Calculated properties

Calculations on Sr2Pd3Bi3 [Immm] with r²SCAN+rVV10 yield an unscreened Drude plasma energy of 3.39 eV, a lowest unscreened intraband plasma energy over electric-field directions of 2.92 eV, a lowest bulk plasmon energy of 11.92 eV, a total solar absorptance of an opaque surface of 51 %, a visible transmittance T_vis at a film thickness of 10 nm of 38 % and an energy width ΔE of the hyperbolic window of 0.00 eV. Calculations on Sr2CuAu3Zn4 [P-4m2, No. 115] with r2SCAN yield an orbital-resolved DOS at EF for Sr 4d (eV⁻¹ per Sr atom) of 0.54, an orbital-resolved DOS at EF for Cu 3d (eV⁻¹ per Cu atom) of 0.071, an orbital-resolved DOS at EF for Au 5d (eV⁻¹ per Au atom) of 0.058 and an orbital-resolved DOS at EF for Zn 3d (eV⁻¹ per Zn atom) of 0.005. With HSE06, we obtain for BaScHO2 [P3_221, No. 154] a calculated smallest direct band-gap energy Eg,dir of 5.27 eV and a calculated band gap including spin-orbit coupling of 5.15 eV. Calculations on La3ScTe4 [Cmmm, No. 65] with r²SCAN+rVV10 (remark: metallic, and in good metals electrons carry most of the heat) yield a K/μ of 2.58, a compressional wave velocity of 3.84 km s⁻¹, a shear wave velocity of 1.94 km s⁻¹, an average speed of sound of 2.17 km s⁻¹, a Debye temperature θD of 205 K and a minimum lattice contribution to the thermal conductivity of 0.43 W m-1 K-1. Calculations on LaSe2 [P4bm] with HSE06 yield a calculated band-gap energy of 0.7 eV. In experiments on LaSe2 (P21/c), the band gap is 1.06 eV (film, optical transmission). With r2SCAN, we obtain for Cu4Au4Ga [I4/mmm, No. 139] a closest Cu–Cu contact distance of 2.54 Å and a nearest-neighbour Au–Ga distance of 2.68 Å. Calculations on ordered Zr1.5Ti0.5Sb [Immm, No. 71] with r2SCAN yield an avg. Bader charge (Zr) of 1.03 e, an avg. Bader charge (Ti) of 0.66 e and an avg. Bader charge (Sb) of -1.88 e. With r2SCAN, we obtain for Ti8AgZn3 [P4/mmm, No. 123] an absorptive part of the interband relative permittivity at 0.5 eV of 31, an absorptive part of the interband relative permittivity at 0.75 eV of 21, an absorptive part of the interband relative permittivity at 1 eV of 32, an absorptive part of the interband relative permittivity at 1.25 eV of 31, an absorptive part of the interband relative permittivity at 1.5 eV of 33 and an absorptive part of the interband relative permittivity at 2 eV of 31.